DFT-HSE06 run on WCl₆ (R3̄) finished: a-axis length = 6.837 Å, c-axis lattice parameter = 18.104 Å [observed: a = 6.09, c = 16.68 Å (α)]
r²SCAN+rVV10 run on orthorhombic ZnSb (Pbca) finished: shear modulus (isotropic average) = 35.9 GPa, polycrystalline elastic modulus E = 89.4 GPa, isotropic Poisson's ratio = 0.246, elastic tensor component C11 = 104 GPa, elastic tensor component C12 = 34.7 GPa, elastic tensor component C13 = 35.2 GPa [observed: shear modulus 30.6 GPa (polycrystal, 295 K, from ultrasonic speeds and density), Young's modulus 80.6 GPa (single crystal, 300 K, Hill average of ultrasonic elastic constants), Poisson's ratio 0.253 (single crystal, 300 K, Hill average of ultrasonic elastic constants)]
HSEsol run on Li2SiO3 (Cmc21) finished: computed band gap = 7.17 eV
BEEF-vdW run on C14 GdRu₂ finished: V/N = 18.4 Å³ per atom
r²SCAN-L run on Cs₂ZnGe₃S₈ (P2₁/c) (remark: it relaxed far from the starting structure) finished: a-axis length = 7.302 Å, unit-cell parameter b = 17.059 Å, c-axis lattice parameter = 15.385 Å, interaxial angle β = 123.79 deg
r²SCAN, Reuss's bound, as under hydrostatic pressure run on delafossite PdCrO₂ finished: bulk modulus = 177 GPa
BEEF-vdW run on P₂Se₅ (P2₁/c) finished: computed band gap = 1.37 eV
DFT-PBEsol run on Ca(OH)2 (P-3m1) finished: enthalpy of formation = -1.95 eV/atom [observed: formation enthalpy -985.2 kJ/mol (portlandite, 298.15 K)]